In experiments on SeSn (Pnma), the smallest direct gap is 1.3 eV. In experiments on SeSn (cubic pi-SnS type, 64 atoms per cell, P213), the band gap is 1.28 eV (nanostructure, UV-vis-NIR absorption). According to HSE06, π-SeSn has a computed direct band gap of 1.61 eV and a computed E<sub>gap</sub> with SO coupling of 1.52 eV.
According to HSE06, Ba<sub>2</sub>O<sub>8</sub>Ti<sub>3</sub> (C2/m) has a computed direct band gap of 4.36 eV.
According to HSE06, AsCsSe<sub>4</sub>Sr (P2<sub>1</sub>2<sub>1</sub>2<sub>1</sub>) has a computed direct band gap of 2.26 eV.
At the HSE06 level, GaSi2Se (P-3m1) shows a computed direct band gap of 1.66 eV.
According to HSE06, ScSe<sub>2</sub> (Pnma) has a computed direct band gap of 1.92 eV.
At the r2SCAN level, O<sub>7</sub>Si<sub>2</sub>Zn<sub>3</sub> (P2<sub>1</sub>) shows a computed direct band gap of 3.61 eV.
Experiment gives CsN2Ta (Fd-3m) a band gap of 2.2 eV (powder, diffuse reflectance). According to HSE06, CsN<sub>2</sub>Ta (I-42d) has a computed direct band gap of 3.26 eV.
According to HSE06+D3, BF<sub>2</sub>H (Cmcm) has a computed direct band gap of 8.94 eV, a mass per unit volume of 1.36 g/cm³ and a signed distance to the hull of all other phases (positive above) of 65 meV per atom.
At the HSE06 level, HgMgSb<sub>4</sub> (F222) shows a computed direct band gap of 0.69 eV.
Measurements on Al2O3 (C2/m) find a density of 3600 kg/m³ (θ, approximate value). Measurements on Al2O3 (R-3c) find a band gap of 9.0 eV. According to HSE06, theta-Al<sub>2</sub>O<sub>3</sub> has a computed direct band gap of 6.91 eV, a mass per unit volume of 3.62 g/cm³ and a signed distance to the hull of all other phases (positive above) of 21 meV per atom.
At the HSE06 level, BeO<sub>5</sub>Si<sub>2</sub> (Pnma) shows a computed direct band gap of 6.77 eV.
At the HSE06 level, As<sub>3</sub>Hg<sub>2</sub>P (C2) shows a computed direct band gap of 1.20 eV.